DFT results

Q: What does PET-OMAD-S (machine-learned potential) give for BaCO3 in Pnma, no. 62?
A: The volume is 17 Å³ per atom.
When it is measured, the volume is 15.19 Å³/atom (diffraction).

Q: What does PET-OMat-S+D3(BJ) (machine-learned potential) give for gamma-GaSe (+3% biaxial strain in the (0001) plane)?
A: The volume is 26 Å³ per atom.
When unstrained GaSe (P63/mmc) is measured, the volume is 24.13 Å³/atom (diffraction).

Task: estimate the PET-OMat-S (machine-learned potential) result for Ti3Ag in Pm-3m (-2% biaxial strain in the (001) plane).
Answer: volume 17 Å³ per atom
Experiment gives unstrained Ti3Ag (P4/mmm) a volume of 17.31 Å³/atom (diffraction).

Q: What does EAM (force field) give for W4Mo3 in Fmm2, no. 42 (-1% biaxial strain in the (001) plane)?
A: The volume is 16 Å³ per atom.

Q: What does DFT-LDA give for ScSbSe3 in Immm, no. 71 (at 4 GPa)?
A: The volume is 22 Å³ per atom.

Task: estimate the PBEsol+D3(BJ) result for CdMgTe2 in P3m1.
Answer: volume 32 Å³ per atom

Q: What does DFT (PBEsol) give for W4MoN5 in P-6m2 (+3% uniaxial strain along [0001])?
A: The volume is 10 Å³ per atom.

Task: estimate the DFT (PBEsol) result for BaSrZrSnO6 in F-43m, no. 216 (+3% uniaxial strain along [001]).
Answer: volume 14 Å³ per atom

Q: What does PET-OMat-S (machine-learned potential) give for SnSiGe2 in P3m1, no. 156 (+1.5% biaxial strain in the (0001) plane)?
A: The volume is 26 Å³ per atom.

Q: What does PET-OMat-S (machine-learned potential) give for MgSnTa2O8 in Amm2, no. 38?
A: The volume is 14 Å³ per atom.

Q: What does DFT-LDA give for Sr2TiHfO6 in P4mm, no. 99?
A: The volume is 13 Å³ per atom.

Q: What does MACE-MPA-0 (machine-learned potential) give for HfNbN2 in P3m1, no. 156 (remark: doubtful: it relaxed to a cell whose proportions differ from the given one's by over 8%)?
A: The volume is 14 Å³ per atom.